Simulation summary

DFT-PBE run on GeBiSbTe4, nanosheet, +3% uniaxial strain along a shortest lattice vector (remark: doubtful) finished: E_vac − E_VBM = 4.60 eV
DFT (r2SCAN) run on CsGa7 (R-3m), +1% uniaxial strain along [0001] finished: ⟨ε⊥⟩ = -0.120 %
DFT-PBEsol run on SrEu (Cmmm) finished: unit-cell parameter a = 4.434 angstrom, length of lattice vector b = 6.359 angstrom, cell parameter along the c axis = 6.377 angstrom, mass density = 4.425 g/cm³, average nearest-neighbor distance ⟨dNN⟩ = 3.876 angstrom, min. Sr–1NN distance = 3.876 angstrom
PET-MAD-S 1.6 (machine-learned potential) run on PtNiSi4 (R-3m), at 2.5 GPa finished: mean atomic volume = 14.3 Å3/atom
MACE-MPA-0 (machine-learned potential) run on Mo2Ru5Co (Amm2), +1% biaxial strain in the (010) plane finished: mean atomic volume = 14.2 Å3/atom
TPSS run on Nb2MoReS8 (Pmm2), -0.8% uniaxial strain along [100] finished: density of states within about 0.4 eV of the Fermi energy = 0.243 states/eV per atom
revPBE run on alpha-Sn (Fd-3m) finished: density of states within about 0.2 eV of the Fermi energy = 0.081 states/eV per atom, G_Hill = 20.33 GPa, Hill Young's modulus EH = 50.81 GPa, c11 = 53.12 GPa, c12 = 24.16 GPa, c44 = 25.52 GPa; vs experiment: C11 = 69 GPa (cubic, single crystal), C12 = 29 GPa (diamond), C44 = 32 GPa (inelastic neutron scattering data); Sn (I41/amd): shear modulus = 18 GPa (cast); Sn (β, I41/amd): Young's modulus = 49.9 GPa (293 K)
rSCAN run on rock-salt CdS (Fm-3m), started as rocksalt (remark: doubtful: it includes the strain energy of another functional's geometry) finished: E − EZB = 90.22 meV atom⁻¹